We ran PBEsol on GaSb (gallium(III) antimonide) (remark: without LO-TO splitting) and found that its maximum zone-center phonon frequency (no LO-TO splitting) is 221 cm⁻¹. When it is measured, the highest zone-centre phonon is 226 cm⁻¹ (by Raman scattering, on a bulk sample).

When ZrS (zirconium monosulfide) in P4/nmm (-1% biaxial strain in the (100) plane) is calculated with r2SCAN, the density of electronic states g(E) within roughly 0.2 eV on either side of the Fermi level is 0.592 states/eV per atom, the mean Fermi speed is 5.288 10⁵ m/s, the energy difference ΔE with respect to the unstrained lattice is 1.933 meV per atom and the mean in-plane stress σ∥ (positive = tensile) is -1.627 GPa.

When Pb2P2S7 in C2 (-0.5% uniaxial strain along [001]) is calculated with PET-OMat-S (machine-learned potential) (remark: doubtful: it relaxed to a cell whose proportions differ from the given one's by over 8%), the volume per atom is 28 A^3/atom.

We ran HSE06 on V2SbTe2 in P63/mmc and found that its computed bandgap energy is 0.0 eV.

We ran PBEsol on Ba2YBiO6 in P4/mmm (remark: doubtful) and found that its orientationally averaged effective hole mass (harmonic average) is 0.787 m_e.

When InGaAl2S6 in R3 is calculated with MACE-MPA-0+D3(BJ) (machine-learned potential) (remark: without LO-TO splitting), the maximum zone-center phonon frequency (no LO-TO splitting) is 366 cm⁻¹.

When a freestanding sheet of Mo2SSe3 (+2% uniaxial strain in its plane, at right angles to a shortest lattice vector) is calculated with PBEsol (remark: doubtful), the VBM depth below vacuum is 5.4 eV.

When Ga3InN4 in P3m1 is calculated with GFN1-xTB (tight binding) (remark: without LO-TO splitting), the maximum zone-center phonon frequency (no LO-TO splitting) is 510 cm⁻¹.

We ran PET-OMat-S (machine-learned potential) on Al2In3P5 in I-4m2 (-1% biaxial strain in the (001) plane) and found that its energy difference ΔE with respect to the unstrained lattice is 1.542 meV per atom and its mean in-plane stress σ∥ (positive = tensile) is -1.034 GPa.

When LuNbO4 (lutetium orthoniobate) in P2/c (+1.5% biaxial strain in the (001) plane) is calculated with MACE-MPA-0+D3(BJ) (machine-learned potential), the energy difference ΔE with respect to the unstrained lattice is 4.378 meV per atom and the mean in-plane stress σ∥ (positive = tensile) is 3.795 GPa.

When SnGeS4 in P-3m1 (+3.38% shear strain between [11-20] and [0001]) is calculated with HSE06@PBE, the computed bandgap energy is 1.3 eV.

We ran GFN1-xTB (tight binding) on CoNi3Si8 in R-3m (+1% biaxial strain in the (0001) plane) and found that its energy difference ΔE with respect to the unstrained lattice is 1.397 meV per atom and its mean in-plane stress σ∥ (positive = tensile) is 1.519 GPa.